Calculated properties

Within rSCAN, the (010) face of monoclinic Pt$_{2}$GeSi (space group P2$_{1}$/m) (t$_{film}$ = 5.5 Å) is found to have a density of states within about 0.2 eV of the Fermi level of 0.449 states/eV per atom.
Ru2NiCu (space group R-3m) was studied in GGA-PBE, where its density of states within about 0.2 eV of the Fermi level equals 1.246 states/eV per atom and its mean Fermi velocity equals 3.244 10⁵ m/s.
The (110) face of C11b WSi$_{2}$ (t$_{film}$ = 9.0 Å) was studied in optB88-vdW, where its density of states within about 0.2 eV of the Fermi level equals 0.472 states/eV per atom.
Within GGA-PBEsol, trigonal Al$_{2}$Cu (space group P-3m1) is found to have a density of states within about 0.2 eV of the Fermi level of 0.268 states/eV per atom.
Within GGA-PBE, the (10-10) face of trigonal CoNiTe$_{4}$ (space group P-3m1) (t$_{film}$ = 10.0 Å) is found to have a density of states within about 0.2 eV of the Fermi level of 0.702 states/eV per atom.
Within WC, the (001) face of tetragonal Ti$_{2}$NbN$_{3}$ (space group I4/mmm) (t$_{film}$ = 12.8 Å) is found to have a density of states within about 0.2 eV of the Fermi level of 0.470 states/eV per atom.
The (111) face of cubic SrBi$_{3}$ (space group Pm-3m) (t$_{film}$ = 11.5 Å) was studied in vdW-DF-cx, where its density of states within about 0.2 eV of the Fermi level equals 0.689 states/eV per atom.
The (11-20) face of hexagonal ThAg$_{2}$ (space group P6/mmm) (t$_{film}$ = 12.0 Å) was studied in LDA, where its density of states within about 0.2 eV of the Fermi level equals 1.019 states/eV per atom.
Within r²SCAN, the (11-20) face of trigonal Ge$_{5}$C (space group P3m1) (t$_{film}$ = 5.7 Å) is found to have a density of states within about 0.2 eV of the Fermi level of 0.315 states/eV per atom.
Within LDA+SOC, a (001) slab of MgPt$_{2}$Al (thickness ≈ 10 Å, indices referred to the ordered cell) (remark: doubtful) is found to have a density of states within about 0.2 eV of the Fermi level of 0.400 states/eV per atom.
Within GGA-PBEsol, β-FeB (space group Pnma) is found to have a density of states within about 0.2 eV of the Fermi level of 0.784 states/eV per atom, a spin polarisation near the Fermi level of -76.27 % and a largest spin moment on one atom of 1.176 μB. In the lab, FeB (Pnma) shows an ordered moment of 1.1 μB (for Fe, 4 K, magnetisation).
Within GGA-PBE, the (111) face of fcc Ag (t$_{film}$ = 9.4 Å) is found to have a density of states within about 0.2 eV of the Fermi level of 0.305 states/eV per atom.
Within optB88-vdW, a two-dimensional (2D) nanosheet of monoclinic NbZrS$_{2}$Te$_{2}$ (space group P2/m) (1L nanosheet) (remark: doubtful: the k-mesh, or the interpolation on it, may be too coarse) is found to have a density of states within about 0.2 eV of the Fermi level of 0.645 states/eV per atom.
Within GGA-PBE, the (111) face of L12 La$_{3}$In (space group Pm-3m) (t$_{film}$ = 8.8 Å) is found to have a density of states within about 0.2 eV of the Fermi level of 1.397 states/eV per atom.
Within GGA-PBE, the (110) face of tetragonal Fe$_{2}$CoPd (space group P4/mmm) (t$_{film}$ = 3.9 Å) is found to have a density of states within about 0.2 eV of the Fermi level of 0.913 states/eV per atom, a spin polarisation near the Fermi level of -61.82 % and a largest spin moment on one atom of 2.944 μB.
A (11-20) slab of Ca$_{2}$N (ca. 9 Å thick, outermost calcium exchanged for magnesium) was studied in rVV10, where its density of states within about 0.2 eV of the Fermi level equals 0.370 states/eV per atom.
Within RPBE, the (100) surface of HfCoNiSi2 (space group I-4m2) (5.5 Å film) is found to have a density of states within about 0.2 eV of the Fermi level of 0.978 states/eV per atom.
Within LDA, a two-dimensional (2D) nanosheet of hexagonal NbSe$_{2}$ (space group P6$_{3}$/mmc) (1L nanosheet) is found to have a density of states within about 0.2 eV of the Fermi level of 0.904 states/eV per atom.
Within LDA, tetragonal WTiO$_{4}$ (space group I-4m2) is found to have a density of states within about 0.2 eV of the Fermi level of 0.290 states/eV per atom, a shear modulus (Hill average) of 117.0 GPa, a Young's modulus (Hill average) of 295.6 GPa, an elastic constant C11 of 716.8 GPa, an elastic constant C12 of 101.5 GPa and an elastic constant C13 of 46.18 GPa.
The (10-10) face of hexagonal Pd$_{2}$Si (space group P-62m) (t$_{film}$ = 22.2 Å) was studied in r²SCAN, where its density of states within about 0.2 eV of the Fermi level equals 0.197 states/eV per atom.
The (001) surface of GaNb4Se8 (space group F-43m) (5.2 Å film) was studied in GGA-PBEsol, where its density of states within about 0.2 eV of the Fermi level equals 0.721 states/eV per atom.
L12 ZrIr$_{3}$ (space group Pm-3m) was studied in rev-vdW-DF2, where its density of states within about 0.2 eV of the Fermi level equals 0.710 states/eV per atom and its mean Fermi velocity equals 5.021 10⁵ m/s.
The (110) face of fcc Ir (space group Fm-3m) (t$_{film}$ = 16.3 Å) was studied in optB88-vdW, where its density of states within about 0.2 eV of the Fermi level equals 1.175 states/eV per atom.
The (11-20) face of hexagonal NbMoN$_{2}$ (space group P-6m2) (t$_{film}$ = 4.4 Å) was studied in AM05, where its density of states within about 0.2 eV of the Fermi level equals 0.719 states/eV per atom.